Calculated properties

formula & symmetry & case & experiment & method & remark & volume [Å³/atom] \\
\hline
Ba$_{2}$Rh$_{2}$Al & R$\bar{3}$m & - & - & PBEsol & - & 31.2 \\
YNbSe$_{4}$ & C2/c & - & - & MACE-MPA-0 (machine-learned potential) & - & 25.2 \\
B2 AlCo & Pm$\bar{3}$m & - & - & HISS & doubtful & 10.9 \\
Ca$_{2}$AuPd & P4/mmm & - & - & MACE-MPA-0 (machine-learned potential) & - & 23.0 \\
Nb$_{2}$B & R3m & - & - & PBEsol & - & 13.9 \\
Sc$_{3}$Bi$_{2}$AgSe$_{8}$ & R3m & - & - & r2SCAN+D3(BJ)-ATM+SOC & - & 27.3 \\
ZnInAlS4 & I-4 & - & - & r2SCAN & - & 22.7 \\
AgCuIn$_{2}$S$_{4}$ & I$\bar{4}$2m & - & - & PET-OMat-S (machine-learned potential) & - & 23.4 \\
D022 TaPd3 & I4/mmm & -1.5% biaxial strain in the (001) plane & unstrained TaPd3 (I4/mmm): volume = 15.01 Å³/atom (diffraction) & PBEsol & - & 14.7 \\
GaPOS$_{3}$ & P1 & +2.4% strain applied along the [001] axis & - & PBEsol & - & 20.9 \\
Ga5P4Sb & R3m & at 1.5 GPa & - & PET-MAD-S 1.6 (machine-learned potential) & - & 21.3 \\
ordered HgS$_{0.2}$Se$_{0.2}$Te$_{0.6}$ & #160 & +2% uniaxial deformation along [0001] & - & Stillinger-Weber (force field) & - & 30.9 \\
InGa$_{4}$P$_{3}$Sb$_{2}$ & R3m & - & - & AM05 & - & 24.6 \\
Mo8CrW & P-1 & - & - & PBEsol & - & 15.0 \\
InGa3P3Sb & R3m & +0.5% biaxial strain in the (0001) plane & - & GFN1-xTB (tight binding) & - & 24.6 \\
RuGe & R-3m & - & - & r2SCAN+SOC & - & 16.0 \\
Sr$_{2}$NiAuN & P4/mmm & - & - & LDA & - & 19.5 \\
GaAl2BSb4 & Pm & - & - & r2SCAN & - & 26.2 \\
Cu$_{3}$ScS$_{4}$ & Cmmm & - & - & PBEsol & - & 15.2 \\
Zr$_{2}$S & P6$_{3}$/mmc & - & - & HSEsol & - & 19.7 \\
iron(II) diphosphate (Fe$_{2}$P$_{2}$O$_{7}$) & C2/m & - & Fe2P2O7 (P21/c): volume = 10.37 Å³/atom (296 K, diffraction) & PBEsol & - & 10.9 \\
CaInGeH & P3m1 & - & - & HISS & - & 20.4 \\
rubidium magnesium trichloride (RbMgCl$_{3}$) & Pm$\bar{3}$m & -1% biaxial strain parallel to (110) & unstrained RbMgCl3 (P63/mmc): volume = 25.54 Å³/atom (diffraction) & WC & - & 24.9 \\
Rh$_{3}$P$_{3}$I$_{5}$Cl & P31m & - & - & vdW-DF2 & - & 28.2 \\
Ga$_{2}$Al$_{2}$P$_{3}$Sb & C2 & at 3 gigapascals & - & PET-OMat-S (machine-learned potential) & - & 22.0 \\
Ca$_{3}$Al$_{2}$As$_{4}$ & C2/c & - & - & LDA & - & 23.0 \\
Hf$_{2}$ZrSe$_{2}$Te$_{4}$ & P3m1 & -0.8% strain applied along the [11$\bar{2}$0] axis & - & r2SCAN+D3(BJ) & - & 28.9 \\
CsAlSe$_{2}$ & C2/c & - & - & PET-OMAD-S (machine-learned potential) & - & 33.2 \\
Rb$_{2}$Ba$_{2}$AsSb & P4mm & - & - & PBEsol+D3(BJ) & - & 42.0 \\
Ti$_{3}$GaC & Cmcm & - & - & HSE06 & - & 13.9 \\
Hf$_{8}$Co$_{2}$MgAg & I4/mmm & - & - & r2SCAN+rVV10 & - & 19.3 \\
Hf$_{2}$CN$_{4}$ & P$\bar{3}$m1 & -1% strain applied along the [0001] axis & - & PET-OMat-S (machine-learned potential) & - & 12.3 \\